First-principles data

## WAlO4 in C2/m, -2% biaxial strain in the (001) plane
DFT-PBEsol results
volume: 10 Å³ per atom
expt.: unstrained WAlO4 (C2/m): volume = 9.78 Å³/atom (diffraction)

## HgMg3O4 in P-4m2
DFT-r2SCAN results
energy of formation: -2.2 eV per atom

## antifluorite Rb2O in Fm-3m
DFT-HSE06 results
calculated band gap: 2.7 eV

## HfSn2GeO8 in Cmm2
DFT (LDA) results
calculated band gap: 1.8 eV

## TiTa2Nb3 in P4/mmm, +3% uniaxial strain along [110]
OFR2 results
volume: 18 Å³ per atom

## InGa3Al2As6 in No. 156
DFT-PBEsol results
calculated band gap: 0.2 eV

## Fr6S2IBr in P-6m2
MS-PBEl results
volume: 61 Å³ per atom

## Al4P3As in R-3m
PET-OMAD-S (machine-learned potential) results
lowest optical phonon at the zone centre (negative if imaginary): 86.78 cm⁻¹

## ordered InSb0.75As0.25 in No. 156
DFT-r2SCAN results
remark: without LO-TO splitting
top optical phonon: 206 cm⁻¹

## CsInBiH in No. 156
DFT (LDA) results
lowest optical phonon at the zone centre (negative if imaginary): 57.56 cm⁻¹

## K3O4Br in I4/mmm
SevenNet-0 (machine-learned potential) results
volume: 24 Å³ per atom

## Al4GeHfO10 in Amm2
DFT-r2SCAN results
energy of formation: -3.0 eV per atom

## HfNbRuZn in No. 139, shear strain of +3.38% between the [001] and [110] directions
DFT-r2SCAN results
mean distance to the nearest neighbour: 2.730 Å
shortest distance from Ru to its first shell of neighbours: 2.703 Å
longest distance from Ru to its first shell of neighbours: 2.801 Å

## TaPt8 in No. 139, uniaxial [100] strain of +1.6%, laterally clamped
DFT-PBEsol results
lowest optical phonon at the zone centre (negative if imaginary): 83.68 cm⁻¹

## Ru2C in No. 58
DFT-r2SCAN results
lowest optical phonon at the zone centre (negative if imaginary): 102.5 cm⁻¹

## Pt2CuAl in No. 65
HISS results
volume: 14 Å³ per atom

## Cu2SiS3 in No. 36, +2.25% (010) biaxial strain, out-of-plane dimension fixed
DFT-PBEsol results
remark: doubtful
static permittivity: 11

## TaIrSi in No. 216, ε_biax = -2.25% in the (001) plane
evGW0@r2SCAN results
calculated band gap: 1.0 eV

## Cs3TeO4H in P-43m
DFT-PBEsol results
mean electron mass: 1.13 electron masses

## LaAuSi in No. 47
PET-MAD-S 1.6 (machine-learned potential) results
energy of formation: -0.9 eV per atom

## Zr3NbN4 in No. 221
vdW-DF-cx results
calculated band gap: 0.0 eV

## Rb3Ag3Sb2 in R-3m
DD-RSH-CAM results
calculated smallest direct gap: 2.145 eV

## ordered In0.5Al0.5P0.25As0.75 in No. 160
HISS results
calculated smallest direct gap: 2.004 eV

## Li2AgAs in No. 194
vdW-DF3-opt1 results
volume: 17 Å³ per atom

## AuAlSiSe4 in No. 82
DFT-r2SCAN results
lowest optical phonon at the zone centre (negative if imaginary): 30.43 cm⁻¹

## LaSb2B2N in No. 139
DFT-PBEsol results
lowest optical phonon at the zone centre (negative if imaginary): -34.82 cm⁻¹

## In4AlN5 in R3m
MACE-MPA-0 (machine-learned potential) results
shear modulus (Hill average): 51.74 GPa
Young's modulus (Hill average): 136.3 GPa
elastic constant C11: 202.1 GPa
elastic constant C12: 84.62 GPa
elastic constant C13: 75.36 GPa
elastic constant C33: 250.4 GPa

## ZrTaC2 in R-3m
DFT-r2SCAN results
calculated band gap: 0.0 eV

## ordered Ba2Si0.5Ge0.5S2Se2 in No. 6, uniaxial [010] strain of +1.5%, laterally clamped
r2SCAN+D3(BJ)-ATM results
energy relative to the unstrained cell: 1.292 meV/atom
uniaxial stress, positive in tension: 0.930 GPa

## YZrNi4Ga2 in No. 187
MACE-MPA-0 (machine-learned potential) results
remark: without LO-TO splitting
top optical phonon: 232 cm⁻¹

## Na2CuGaF6 in C2/m, on the lattice of Ag2CuGaF6
r2SCAN+D4 results
calculated smallest direct gap: 2.912 eV

## BaMg2Sb2 in No. 164
PET-OMat-S+D3(BJ) (machine-learned potential) results
energy relative to the I4/mmm structure: -13.64 meV/atom